Calculated properties

crystal; symmetry; system; functional; remark; result; experiment
NbReB; Pmma; -; r²SCAN; -; net magnetization 0.00 μB/atom; -
RhIrPt; P3m1; -; r²SCAN; -; "max. atomic moment 0.72 μB; volume magnetization μ0M 0.13 T; absolute value of the spin polarization at EF 8 %; energy advantage of parallel spin alignment over the best alternative arrangement 2 meV per magnetic atom"; -
Sr2H3Cl; P-3m1; -; HSE06; -; computed Eg^dir 3.03 eV; -
Pd2PtCu; P4/nmm; -; r²SCAN; -; "D_calc 13.72 g/cm³; E_coh 4.52 eV/atom; density of states at the Fermi level 1.138 per eV per atom"; -
zinc-blende copper(I) chloride; F-43m; -; r2SCAN+rVV10; -; "D_calc 4.36 g/cm³; energy above the lowest-energy combination of other phases 55 meV atom⁻¹; E_coh 3.30 eV/atom"; density 4.136 g/cm³ (nantokite, synthetic), cohesive energy 596 kJ/mol (heats of formation)
Ti3Bi; Pm-3n; -; r²SCAN; -; "max. atomic moment 0.62 μB; volume magnetization μ0M 0.41 T; absolute value of the spin polarization at EF 2 %; energy advantage of parallel spin alignment over the best alternative arrangement 23 meV per magnetic atom"; -
TmAgTe2; R3m; -; HSE06; 4f levels left out; computed Eg^dir 2.50 eV; -
ScTi3TaC5; R3m; -; r²SCAN; -; "D_calc 6.61 g/cm³; energy above the lowest-energy combination of other phases 44 meV atom⁻¹; E_coh 7.29 eV/atom; density of states at the Fermi level 0.14 per eV per atom"; -
lithium aluminum disulfide (LiAlS2); F-43m; -; r²SCAN; -; computed band gap 0.69 eV; -
Mg2V2O5(OH)3; P1; -; r2SCAN+D3; -; heat of formation -2.25 eV/atom; -
half-Heusler YNiBi; F-43m; compare: mixture; PBEsol against the same mixture; -; formation energy with respect to competing phases (PBEsol) -89 meV atom⁻¹; -
RbNaPbSe2; I-4m2; -; HSE06; -; computed Eg^dir 1.34 eV; -
LaOs3B2; P6/mmm; -; GGA-PBE; -; net magnetization 0.00 μB/atom; -
BP; I-43d; -; HSE06; -; heat of formation -0.01 eV/atom; BP (F-43m): formation enthalpy -115.5 kJ/mol (298 K, fluorine combustion calorimetry)
ZrTiTe4; P2/m; -; r²SCAN; -; net magnetization 0.00 μB/atom; -
V2SnC MAX phase; -; -; GGA-PBE; -; "shear modulus of elasticity 74 GPa; Young's modulus of elasticity 187 GPa"; -
half-Heusler NbFeBi; F-43m; -; HSE06; -; computed band gap 1.41 eV; -
Cs4Pu3O12; I4/mmm; -; r²SCAN; -; "D_calc 6.80 g/cm³; energy above the lowest-energy combination of other phases 93 meV atom⁻¹; E_coh 4.77 eV/atom"; -
ZnFeGaO4; Imma; -; r2SCAN+U; -; average volume per atom 10.6 Å3/atom; -
NaAgH2; C2/c; -; HSE06; -; computed band gap 1.69 eV; -
trisodium phosphate (Na3PO4); P-42_1c; -; the RPA on the volume (on PBEsol's orbitals); -; volume in the random-phase approximation 12.11 Å3/atom; -
Mn5Co8Al3; R-3m; -; r²SCAN; the magnetic order is undecided; net magnetization 0.26 μB/atom; -
Ti2ON2; C2/c; -; HSE06; -; "computed Eg^dir 2.21 eV; D_calc 4.54 g/cm³"; -
potassium aurate (KAuO2); Cmcm; -; r²SCAN; -; heat of formation -0.91 eV/atom; -